{"formula": "AlBe2P2", "sg": "P-3m1, No. 164", "xc": "the learned potential PET-MAD, at its own relaxed structure and not DFT's", "MLIP-relaxed volume [Å³/atom]": 13.43, "formation energy from a machine learning potential at its own optimized geometries [eV/atom]": -0.281, "MLIP energy above competing phases (MLIP-relaxed structures) [meV atom⁻¹]": 181}
{"formula": "InRh2Sn2", "sg": "P-3m1, No. 164", "xc": "the learned potential PET-MAD, at its own relaxed structure and not DFT's", "MLIP-relaxed volume [Å³/atom]": 19.36, "formation energy from a machine learning potential at its own optimized geometries [eV/atom]": -0.456, "MLIP energy above competing phases (MLIP-relaxed structures) [meV atom⁻¹]": 10}
{"formula": "Cd2IN", "sg": "Pnma, No. 62", "xc": "the learned potential PET-MAD, at its own relaxed structure and not DFT's", "MLIP-relaxed volume [Å³/atom]": 25.38, "formation energy from a machine learning potential at its own optimized geometries [eV/atom]": -0.116, "MLIP energy above competing phases (MLIP-relaxed structures) [meV atom⁻¹]": 161}
{"formula": "Au4Hg2Pb", "sg": "R-3m, No. 166", "xc": "the learned potential PET-MAD, at its own relaxed structure and not DFT's", "MLIP-relaxed volume [Å³/atom]": 21.73, "formation energy from a machine learning potential at its own optimized geometries [eV/atom]": 0.011, "MLIP energy above competing phases (MLIP-relaxed structures) [meV atom⁻¹]": 40}
{"formula": "Al2MgPt3", "sg": "P6/mmm, No. 191", "xc": "the learned potential PET-MAD, at its own relaxed structure and not DFT's", "MLIP-relaxed volume [Å³/atom]": 17.66, "formation energy from a machine learning potential at its own optimized geometries [eV/atom]": -0.958, "MLIP energy above competing phases (MLIP-relaxed structures) [meV atom⁻¹]": 103}
{"formula": "Nb2Te", "sg": "P4/mmm, No. 123", "xc": "the learned potential PET-MAD, at its own relaxed structure and not DFT's", "MLIP-relaxed volume [Å³/atom]": 21.86, "formation energy from a machine learning potential at its own optimized geometries [eV/atom]": -0.343, "MLIP energy above competing phases (MLIP-relaxed structures) [meV atom⁻¹]": 9}
{"formula": "ZrSe3 (zirconium triselenide)", "sg": "P2_1/m, No. 11", "expt.": "volume 23.89 Å³/atom (diffraction)", "xc": "the learned potential PET-MAD, at its own relaxed structure and not DFT's", "MLIP-relaxed volume [Å³/atom]": 28.21, "formation energy from a machine learning potential at its own optimized geometries [eV/atom]": -1.176, "MLIP energy above competing phases (MLIP-relaxed structures) [meV atom⁻¹]": 68}
{"formula": "AlNZr2 MAX phase", "xc": "the learned potential PET-MAD, at its own relaxed structure and not DFT's", "MLIP-relaxed volume [Å³/atom]": 16.42, "formation energy from a machine learning potential at its own optimized geometries [eV/atom]": -1.202, "MLIP energy above competing phases (MLIP-relaxed structures) [meV atom⁻¹]": 79}
{"formula": "AcB2Ru3", "sg": "P6/mmm, No. 191", "xc": "the learned potential PET-MAD, at its own relaxed structure and not DFT's", "MLIP-relaxed volume [Å³/atom]": 14.12, "formation energy from a machine learning potential at its own optimized geometries [eV/atom]": -0.339, "MLIP energy above competing phases (MLIP-relaxed structures) [meV atom⁻¹]": 90}
{"formula": "ThCoBe", "sg": "P-62m", "xc": "the learned potential PET-OMATPES, at its own relaxed structure and not DFT's", "MLIP-relaxed volume [Å³/atom]": 16.77, "formation energy from a machine learning potential at its own optimized geometries [eV/atom]": -0.090, "MLIP energy above competing phases (MLIP-relaxed structures) [meV atom⁻¹]": 118}
{"formula": "BiI2Lu2", "sg": "P-3m1, No. 164", "xc": "the learned potential PET-MAD, at its own relaxed structure and not DFT's", "MLIP-relaxed volume [Å³/atom]": 34.63, "formation energy from a machine learning potential at its own optimized geometries [eV/atom]": -1.141, "MLIP energy above competing phases (MLIP-relaxed structures) [meV atom⁻¹]": 45}
{"formula": "AsCoTe", "sg": "P2_13, No. 198", "xc": "the learned potential PET-OMATPES, at its own relaxed structure and not DFT's", "MLIP-relaxed volume [Å³/atom]": 17.82, "formation energy from a machine learning potential at its own optimized geometries [eV/atom]": -0.222, "MLIP energy above competing phases (MLIP-relaxed structures) [meV atom⁻¹]": 32}
{"formula": "ReBeB4", "sg": "R3m", "xc": "the learned potential PET-MAD, at its own relaxed structure and not DFT's", "MLIP-relaxed volume [Å³/atom]": 8.75, "formation energy from a machine learning potential at its own optimized geometries [eV/atom]": 0.059, "MLIP energy above competing phases (MLIP-relaxed structures) [meV atom⁻¹]": 340}
{"formula": "Sr2CuSn3", "sg": "Pmmn", "xc": "the learned potential PET-MAD, at its own relaxed structure and not DFT's", "MLIP-relaxed volume [Å³/atom]": 28.56, "formation energy from a machine learning potential at its own optimized geometries [eV/atom]": -0.573, "MLIP energy above competing phases (MLIP-relaxed structures) [meV atom⁻¹]": 11}
{"formula": "H4KPd", "sg": "C2/c, No. 15", "xc": "the learned potential PET-MAD, at its own relaxed structure and not DFT's", "MLIP-relaxed volume [Å³/atom]": 13.80, "formation energy from a machine learning potential at its own optimized geometries [eV/atom]": -0.169, "MLIP energy above competing phases (MLIP-relaxed structures) [meV atom⁻¹]": 67}
{"formula": "Be2P2Sc", "sg": "P-3m1, No. 164", "xc": "the learned potential PET-MAD, at its own relaxed structure and not DFT's", "MLIP-relaxed volume [Å³/atom]": 14.07, "formation energy from a machine learning potential at its own optimized geometries [eV/atom]": -0.838, "MLIP energy above competing phases (MLIP-relaxed structures) [meV atom⁻¹]": 32}
{"formula": "AuHgRa4Sb2", "sg": "P4/mmm, No. 123", "xc": "the learned potential PET-MAD, at its own relaxed structure and not DFT's", "MLIP-relaxed volume [Å³/atom]": 40.63, "formation energy from a machine learning potential at its own optimized geometries [eV/atom]": -0.846}
{"formula": "BiOPd", "sg": "P4/nmm, No. 129", "xc": "the learned potential PET-MAD, at its own relaxed structure and not DFT's", "MLIP-relaxed volume [Å³/atom]": 17.69, "formation energy from a machine learning potential at its own optimized geometries [eV/atom]": -0.562, "MLIP energy above competing phases (MLIP-relaxed structures) [meV atom⁻¹]": 262}
{"formula": "Zr2CS", "sg": "R-3m", "expt.": "Zr2CS (P63/mmc): volume 15.12 Å³/atom (diffraction)", "xc": "the learned potential PET-MAD, at its own relaxed structure and not DFT's", "MLIP-relaxed volume [Å³/atom]": 15.57, "formation energy from a machine learning potential at its own optimized geometries [eV/atom]": -1.526, "MLIP energy above competing phases (MLIP-relaxed structures) [meV atom⁻¹]": 31}
{"formula": "Bi3IPd3", "sg": "P6_3/m, No. 176", "xc": "the learned potential PET-MAD, at its own relaxed structure and not DFT's", "MLIP-relaxed volume [Å³/atom]": 27.79, "formation energy from a machine learning potential at its own optimized geometries [eV/atom]": -0.259, "MLIP energy above competing phases (MLIP-relaxed structures) [meV atom⁻¹]": 84}
{"formula": "CoGa3Ge2Ru2", "sg": "C2, No. 5", "xc": "the learned potential PET-OMATPES, at its own relaxed structure and not DFT's", "MLIP-relaxed volume [Å³/atom]": 14.58, "formation energy from a machine learning potential at its own optimized geometries [eV/atom]": -0.241, "MLIP energy above competing phases (MLIP-relaxed structures) [meV atom⁻¹]": 83}
{"formula": "Ge6Na4Pt6Th", "sg": "Im-3m, No. 229", "xc": "the learned potential PET-MAD, at its own relaxed structure and not DFT's", "MLIP-relaxed volume [Å³/atom]": 19.11, "formation energy from a machine learning potential at its own optimized geometries [eV/atom]": -0.517, "MLIP energy above competing phases (MLIP-relaxed structures) [meV atom⁻¹]": 153}
{"formula": "LiSi5Th3", "sg": "P-62m, No. 189", "xc": "the learned potential PET-MAD, at its own relaxed structure and not DFT's", "MLIP-relaxed volume [Å³/atom]": 19.94, "formation energy from a machine learning potential at its own optimized geometries [eV/atom]": -0.496, "MLIP energy above competing phases (MLIP-relaxed structures) [meV atom⁻¹]": 152}
{"formula": "IrLu2SiTe", "sg": "R3m, No. 160", "xc": "the learned potential PET-MAD, at its own relaxed structure and not DFT's", "MLIP-relaxed volume [Å³/atom]": 22.32, "formation energy from a machine learning potential at its own optimized geometries [eV/atom]": -1.300, "MLIP energy above competing phases (MLIP-relaxed structures) [meV atom⁻¹]": -31}
{"formula": "Ba5Mg30P7", "sg": "P4/mmm", "xc": "the learned potential PET-MAD, at its own relaxed structure and not DFT's", "MLIP-relaxed volume [Å³/atom]": 24.42, "formation energy from a machine learning potential at its own optimized geometries [eV/atom]": -0.443, "MLIP energy above competing phases (MLIP-relaxed structures) [meV atom⁻¹]": 61}
{"formula": "C2Lu2Te", "sg": "C2/m, No. 12", "xc": "the learned potential PET-MAD, at its own relaxed structure and not DFT's", "MLIP-relaxed volume [Å³/atom]": 18.22, "formation energy from a machine learning potential at its own optimized geometries [eV/atom]": -0.845, "MLIP energy above competing phases (MLIP-relaxed structures) [meV atom⁻¹]": 40}
{"formula": "CsRbNa2O4", "sg": "P-3m1", "xc": "the learned potential PET-MAD, at its own relaxed structure and not DFT's", "MLIP-relaxed volume [Å³/atom]": 17.42, "formation energy from a machine learning potential at its own optimized geometries [eV/atom]": -1.159, "MLIP energy above competing phases (MLIP-relaxed structures) [meV atom⁻¹]": 13}
{"formula": "GeRe", "sg": "P2_13, No. 198", "xc": "the learned potential PET-MAD, at its own relaxed structure and not DFT's", "MLIP-relaxed volume [Å³/atom]": 14.84, "formation energy from a machine learning potential at its own optimized geometries [eV/atom]": 0.161, "MLIP energy above competing phases (MLIP-relaxed structures) [meV atom⁻¹]": 161}
{"formula": "Th2SnO2", "sg": "I4/mmm", "xc": "the learned potential PET-MAD, at its own relaxed structure and not DFT's", "MLIP-relaxed volume [Å³/atom]": 20.82, "formation energy from a machine learning potential at its own optimized geometries [eV/atom]": -2.785, "MLIP energy above competing phases (MLIP-relaxed structures) [meV atom⁻¹]": -8}
{"formula": "Be2Ge2Th", "sg": "I4/mmm, No. 139", "xc": "the learned potential PET-MAD, at its own relaxed structure and not DFT's", "MLIP-relaxed volume [Å³/atom]": 16.24, "formation energy from a machine learning potential at its own optimized geometries [eV/atom]": -0.357, "MLIP energy above competing phases (MLIP-relaxed structures) [meV atom⁻¹]": 67}
{"formula": "OsPtBe3", "sg": "I4mm", "xc": "the learned potential PET-MAD, at its own relaxed structure and not DFT's", "MLIP-relaxed volume [Å³/atom]": 10.54, "formation energy from a machine learning potential at its own optimized geometries [eV/atom]": -0.382, "MLIP energy above competing phases (MLIP-relaxed structures) [meV atom⁻¹]": 93}
{"formula": "BiS2Ti", "sg": "R-3m, No. 166", "xc": "the learned potential PET-MAD, at its own relaxed structure and not DFT's", "MLIP-relaxed volume [Å³/atom]": 21.99, "formation energy from a machine learning potential at its own optimized geometries [eV/atom]": -1.116, "MLIP energy above competing phases (MLIP-relaxed structures) [meV atom⁻¹]": 18}